DFT results

Compound & Space group & System & expt. & Method & Remark & Largest local spin magnetic moment μ$_{spin}$ [μ_B] \\
\hline
Li3OsO4 & C2/m & (010) surface, 5.8 Å film & - & N12 & not the ground state & 1.843 \\
CuC$_4$N$_2$H$_4$Cl$_2$ & - & two-dimensional (2D) nanosheet & - & WC & - & 0.527 \\
MnCu$_2$TeO$_6$ & R3 & - & - & TASK & doubtful: the moment doesn't fit the electron count, so bands are partly filled on this k-mesh & 3.295 \\
Fe3GaSn2 & P6/mmm & - & - & GGA-PBEsol & - & 1.933 \\
Hf$_6$CuTe$_2$ & - & thin film exposing the (10$\bar{1}$0) face, slab thickness of about 13 Å, indexed in the ordered cell, Hf atoms nearest the surface replaced with Zr & - & GGA-PBEsol & doubtful & 0.381 \\
Ca$_2$CrTaO$_6$ & C2/m & Ti substituting for Cr (TiCr), 1 of 4 replaced & - & N12 & not the ground state & 2.591 \\
B1 PuSe & - & - & - & HSE & - & 5.173 \\
Sr$_3$Rh$_4$Zn$_2$ & - & thin film exposing the (001) face, slab thickness of about 8 Å, indexed in the ordered cell, Rh atoms nearest the surface replaced with Ir & - & LDA (VWN) & - & 0.000 \\
InNiO$_3$ & R3c & Cd substituting for Ni (CdNi), 1 of 8 replaced & - & vdW-DF2 & - & 1.244 \\
LiCrSe2 & - & (11-20) film, about 7 Å thick ({110} on the underlying cubic axes) & - & r²SCAN & - & 3.101 \\
NiTa2O6 & P42/mnm & - & ordered moment = 1.6 μB (for Ni, 1.5 K, neutron powder diffraction) & r²SCAN & - & 1.689 \\
LiMnSb & P4/nmm & - & - & r²SCAN & - & 4.345 \\
Ca$_2$RhF$_8$ & C2/m & - & - & r2SCAN+D3(BJ) & - & 0.616 \\
wolframite-type FeMoO4 & - & (110) surface, 7.1 Å film & - & HSE & doubtful: the run may have ended in a false, metastable or unconverged electronic or spin state & 3.937 \\
rhombohedral BiFeO3 & R3c & - & ordered moment = 3.8 μB (for Fe, approximate) & WC & - & 3.755 \\
Mg$_3$VO$_4$ & P2/c & - & - & GGA-PBEsol & - & 2.012 \\